Simulation summary

[PBE] diamond cubic Si (remark: without LO-TO splitting): maximum zone-center phonon frequency (no LO-TO splitting) = 500 cm^-1 [expt.: highest zone-centre phonon = 520.4 cm⁻¹ (diamond cubic, Raman spectroscopy)]